Calculations on Ti_Ta in perovskite potassium metatantalate (1 in 8) with PBEsol yield a calculated width of the largest electronic gap close to E_F of 2.051 eV and a calculated electronic gap between occupied and empty levels of 0.000 eV. In experiments on undoped KTaO3 (perovskite, Pm-3m), the band gap is 3.5 eV. Calculations on orthorhombic Th2CoN3 (Immm, orthorhombic) with r²SCAN yield a D(E) averaged from about 0.2 eV below to about 0.2 eV above E_F of 0.359 states/eV per atom. With PBE, we obtain for a L12 Ag3In(111) slab (4.9 Å film) a γ_surf of 0.56 J/m². Calculations on a freestanding sheet of tetragonal MgSn3O4 (I4mm, tetragonal) (2 layers) with LDA yield an orientationally averaged effective hole mass (harmonic average) of 1.413 m_e. Calculations on cubic rubidium hexafluoronickelate(IV) (Fm-3m, cubic) with PBEsol yield a cell volume per atom of 16.4 Å3/atom. Experiment gives it a volume of 16.83 Å³/atom (diffraction). With PET-OMAD-S (machine-learned potential), we obtain for an orthorhombic TiPdSi2(010) slab (Pmc21, orthorhombic) (9.5 Å film) a γ_surf of 1.46 J/m². Calculations on monoclinic HfZrSe2Te2 (Pm, monoclinic) with PBE+D3(BJ) yield a unit-cell parameter a of 6.359 Å, a length of lattice vector b of 3.795 Å, a c-axis length of 6.585 Å, a D_calc of 7.136 g cm⁻³, an average distance from each atom to its closest neighbor of 2.734 Å and a cell angle beta (conventional cell) of 90.06 deg. Calculations on neutral Ti_Ba in cubic Ba2SnTiO6 (Fm-3m, cubic) (30-atom cell) with PBE yield an average displacement of first-nearest-neighbor atoms away from the defect site of -0.043 Å and a maximum host-atom displacement Δr_max of 0.611 Å.